DFT results

Ag2BaGeCl6 [#146] by WC → harmonic mean of the directional hole effective masses 1.353 m_0
Zr4AgAl3 [#139] by PET-OMat-S (machine-learned potential) (remark: without LO-TO splitting) → highest optical phonon frequency at Γ 305 1/cm
HfV4Se10 [#164] by N12 → magnetic moment 0.24 μB/atom
Cu2GeSSe2 [Cmc21] by PBEsol → lowest ω_opt(Γ) (< 0 if imaginary) 50.31 1/cm
orthorhombic RuB2, ε_biax = +1% in the (100) plane, all other strains zero by HISS → N(E) within ~0.2 eV of E_F 0.103 states/eV per atom, strain energy E_s 4.547 meV atom⁻¹, average in-plane normal stress (+ tensile, − compressive) 8.158 GPa
ordered CaSe0.8Te0.2 [#87], -1% equibiaxial strain in (001) by r2SCAN+D3(BJ)-ATM → static dielectric constant ε_0 11.1
Pb3CGe2 [#119] by r2SCAN → N(E) within ~0.2 eV of E_F 0.266 states/eV per atom
InAl2N3 [#119], ε_[110] = +1.5%, uniaxial by r2SCAN → theoretical lowest direct bandgap 2.174 eV
SrLa2Hg3 [P4/mmm], +4.5% shear strain between [100] and [001] by r2SCAN → mean nearest-neighbour distance 3.330 Å, min. La–1NN distance 3.308 Å, first-shell La bond distance (max.) 3.420 Å
ZnSiAs2 [R3m], at 6 GPa by HSE06 → theoretical energy band gap 0.00 eV; vs lab value: ZnSiAs2 (chalcopyrite, I-42d) at ambient pressure: band gap = 1.74 eV (300 K)
NbMoCo6 [#123] by PBEsol → volume 11.5 A^3/atom
RuPt [#123] by PBEsol+DMFT → maximum dynamically screened moment of a d shell in the paramagnetic state 0.247 μB, instantaneous d-shell moment (maximum over sites) 1.620 μB, quasiparticle mass enhancement 1.201
MgY3O [Pm-3m] by rev-vdW-DF2 → volume 22.2 A^3/atom
Y2ZnPt3 [R-3m] by PET-OMat-S (machine-learned potential) (remark: without LO-TO splitting) → highest optical phonon frequency at Γ 241 1/cm
In2GaP3 [I-4m2], at 2 GPa by r2SCAN → a-axis length 4.024 Å, lattice parameter c 17.20 Å, ρ_calc 4.678 g/cm³, mean nearest-neighbour distance 2.448 Å, min. P–1NN distance 2.383 Å, first-shell P bond distance (max.) 2.520 Å
Ba2P [#225] by PET-OMat-S (machine-learned potential) → bulk elastic modulus 28 GPa
Ca2HgO3 [#166] by LDA (remark: doubtful: it includes the strain energy of another functional's geometry) → ΔH_f -2.49 eV atom⁻¹
Au2ZnGeSe4 [#82] by PBEsol → ΔH_f -0.18 eV atom⁻¹
HfSiS4 [#141] by LDA → theoretical energy band gap 1.56 eV
Al3N2P [P3m1] by PBEsol → Debye temperature from elastic constants 633.0 K
ordered InSb0.75As0.25 [#156] by LDA → ΔH_f -0.09 eV atom⁻¹
CaAg2Ge2 [#139], ε_[110] = +2%, uniaxial by PET-MAD-S 1.6 (machine-learned potential) → strain energy E_s 1.456 meV atom⁻¹, stress along the uniaxial loading direction (positive for tension) 1.115 GPa
In2Ga5As7 [#160] by r2SCAN → ΔH_f -0.41 eV atom⁻¹
CN [#58], -1.5% equibiaxial strain in (010) by PET-OMat-S (machine-learned potential) (remark: without LO-TO splitting) → highest optical phonon frequency at Γ 1345 1/cm; vs lab value: unstrained CN (Pbca): highest zone-centre phonon = 2340 cm⁻¹ (20 K, Raman spectroscopy)